Simulation summary

| Formula | Space group | Case | Method | Result | experiment |
|---|---|---|---|---|---|
| HgTe | P3221 | - | PBE | isotropic shear modulus μ (Hill approximation) 8.61 GPa; aggregate Young's modulus Y (VRH) 21.77 GPa; c11 25.43 GPa; c12 4.91 GPa; c13 11.55 GPa | HgTe (F-43m): shear modulus 14.7 GPa, Young's modulus 39.4 GPa (290 K, Hill average from single-crystal stiffnesses) |
| hafnium niobium nitride (HfNbN2) | P4/mmm | - | PET-OMat-S (machine-learned potential) | isotropic shear modulus μ (Hill approximation) 110.5 GPa; aggregate Young's modulus Y (VRH) 291.9 GPa; c11 418.1 GPa; c12 264.4 GPa; c13 128.8 GPa; c33 562.4 GPa | - |
| intermetallic Ni4InGa | P-6m2 | - | MACE-MPA-0 (machine-learned potential) | isotropic shear modulus μ (Hill approximation) 36.64 GPa; aggregate Young's modulus Y (VRH) 101.5 GPa; c11 234.6 GPa; c12 162.3 GPa; c13 66.72 GPa; c33 273.3 GPa | - |
| intermetallic TaNb2MoCo8 | R3m | - | MACE-MPA-0 (machine-learned potential) | isotropic shear modulus μ (Hill approximation) 79.23 GPa; aggregate Young's modulus Y (VRH) 212.7 GPa; c11 334.9 GPa; c12 176.1 GPa; c13 164.3 GPa; c33 342.1 GPa | - |
| lithium tin tungsten oxide (Li2SnWO6) | R3 | - | PET-OMat-S+D3(BJ) (machine-learned potential) | isotropic shear modulus μ (Hill approximation) 83.95 GPa; aggregate Young's modulus Y (VRH) 208.6 GPa; c11 239.7 GPa; c12 55.89 GPa; c13 94.32 GPa; c33 250.0 GPa | - |
| Sc2GeSiO7 | Cm | - | SevenNet-0+D3(BJ) (machine-learned potential) | isotropic shear modulus μ (Hill approximation) 56.32 GPa; aggregate Young's modulus Y (VRH) 149.0 GPa; Poisson's ratio (Hill) 0.323; polycrystalline longitudinal elastic wave velocity v_l 7.550 km s⁻¹; v_t (polycrystal) 3.863 km s⁻¹; Debye temperature Θ_D from the average sound velocity 561.1 K | - |
| yttrium gallium aluminum nitride (YGa2Al3N6) | Cm | - | MACE-MPA-0 (machine-learned potential) | isotropic shear modulus μ (Hill approximation) 83.78 GPa; aggregate Young's modulus Y (VRH) 213.3 GPa | - |
| aluminum nitride (AlN) | P-6m2 | - | rev-vdW-DF2 | isotropic shear modulus μ (Hill approximation) 49.91 GPa; aggregate Young's modulus Y (VRH) 129.1 GPa; c11 405.6 GPa; c12 276.9 GPa; c13 32.22 GPa | AlN (P63mc): shear modulus 131 GPa (ceramic, average over several tests, plate impact tests); AlN (hexagonal, P63mc): Young's modulus 308 GPa (ceramic) |
| zincblende GaN | F-43m | - | PBE | isotropic shear modulus μ (Hill approximation) 103.2 GPa; aggregate Young's modulus Y (VRH) 257.8 GPa; c11 252.5 GPa; c12 129.8 GPa; c44 146.3 GPa | C11 285 GPa (4.7 K, picosecond acoustics); GaN (F-43m): Young's modulus 293 GPa (film, Berkovich nanoindentation), C12 149 GPa (film, 515 nm, 295 K, surface Brillouin scattering), C44 157.7 GPa (film, 515 nm, 295 K, surface Brillouin scattering); GaN (wurtzite, P63mc): shear modulus 121 GPa (single crystal, indentation) |
| zincblende GaSb | F-43m | - | PBE | isotropic shear modulus μ (Hill approximation) 28.50 GPa; aggregate Young's modulus Y (VRH) 70.88 GPa; c11 73.11 GPa; c12 32.49 GPa; c44 35.78 GPa; Poisson's ratio (Hill) 0.243 | shear modulus 34.2 GPa (isotropic average of measured elastic constants), Young's modulus 76 GPa (sphalerite), C11 88.87 GPa (single crystal, 293 K, ultrasonic), C12 40.4 GPa (ZnS type, single crystal, adiabatic), C44 43.2 GPa (cubic), Poisson's ratio 0.31 (zincblende) |
| aluminum gallium phosphide (AlGa2P3) | P3m1 | in the AlGa2As3 lattice | MACE-MPA-0 (machine-learned potential) | isotropic shear modulus μ (Hill approximation) 38.03 GPa; aggregate Young's modulus Y (VRH) 90.27 GPa; c11 103.2 GPa; c12 23.93 GPa; c13 17.90 GPa; c33 106.6 GPa | - |
| cadmium mercury selenide (CdHg2Se3) | P3m1 | - | Stillinger-Weber (force field) | isotropic shear modulus μ (Hill approximation) 22.50 GPa; aggregate Young's modulus Y (VRH) 59.03 GPa; c11 85.13 GPa; c12 37.19 GPa; c13 34.50 GPa; c33 87.90 GPa | - |